Experimentally, TiHfO4 (orthorhombic, Pbcn) has an optical gap of 3.42 eV (film, annealed, indirect allowed transition, XPS Hf:Ti 0.38:0.62, optical absorption). We ran TPSS on TiHfO$_{4}$ in Pmma, #51 and found that its calculated band gap is 3.82 eV.
When minrecordite CaZnC$_{2}$O$_{6}$ is calculated with GGA-PBEsol, the E$_{f}$ is -1.92 eV per atom.
When Ga$_{4}$PN$_{3}$ in P-43m, #215 (lattice parameters set to Ga$_{4}$AsN$_{3}$ values) is calculated with GFN1-xTB (tight binding), the shear modulus (VRH average) is 44.79 GPa, the Young's modulus (Voigt–Reuss–Hill average) is 114.3 GPa, the C11 is 127.7 GPa, the C12 is 64.06 GPa and the C44 is 56.30 GPa.
When SrAl$_{2}$HfO$_{6}$ in R32, #155 is calculated with SevenNet-0 (machine-learned potential), the lowest zone-center optical phonon frequency (negative if imaginary) is -234.5 cm-1.
When Sn$_{2}$CdSeTe$_{2}$ in P3m1, #156 is calculated with GGA-PBE, the mean atomic volume is 30.1 Å^3/atom.
We ran GGA-PBEsol on ZrTiN$_{2}$ in P4/mmm, #123 (remark: doubtful: it includes the strain energy of another functional's geometry) and found that its E$_{f}$ is -1.95 eV per atom.
When Na$_{9}$Ga$_{4}$ in Cmcm, #63 (pressurized to 1 GPa) is calculated with MACE-MPA-0 (machine-learned potential), the mean atomic volume is 25.1 Å^3/atom.
We ran GFN1-xTB (tight binding) on MoWSe$_{4}$ in P-3m1, #164 (+1.2% axial strain in the [11-20] direction) and found that its mean atomic volume is 19.5 Å^3/atom.
When Sn$_{4}$SeTe$_{3}$ in P4/mmm, #123 is calculated with PET-OMat-S (machine-learned potential), the mean atomic volume is 31.7 Å^3/atom.
We ran GGA-PBE on Ta$_{3}$NbC$_{2}$N$_{2}$ in P3m1, #156 (+1% axial strain in the [0001] direction) and found that its average transverse strain is -0.445 %.
In the lab, unstrained TiAl2 (Cmmm) shows a volume of 16.09 Å³/atom (diffraction). We ran PET-OMAD-S (machine-learned potential) on h-TiAl$_{2}$ (under biaxial strain of -1.2% in the (001) plane) and found that its mean atomic volume is 15.3 Å^3/atom.
As measured, GaAs (F-43m) has a band gap of 1.43 eV (sphalerite, at Γ). When cubic gallium(III) arsenide is calculated with GW (G0W0 from PBE), the calculated minimum vertical band gap is 0.981 eV.
When In$_{2}$NAs in P3m1, #156 is calculated with vdW-DF, the calculated band gap is 0.00 eV.
In the lab, unstrained HfO2 (P21/c) shows a volume of 11.53 Å³/atom (diffraction). We ran GGA-PBEsol on anatase hafnia (under biaxial strain of +0.5% in the (001) plane) and found that its mean atomic volume is 13.8 Å^3/atom.
When SnSi$_{3}$Ge$_{4}$ in I-42m, #121 is calculated with GGA-PBEsol, the mean atomic volume is 22.8 Å^3/atom.
We ran GGA-PBEsol on Pb$_{2}$HfTaO$_{6}$ in P4/mmm, #123 and found that its mean atomic volume is 13.6 Å^3/atom.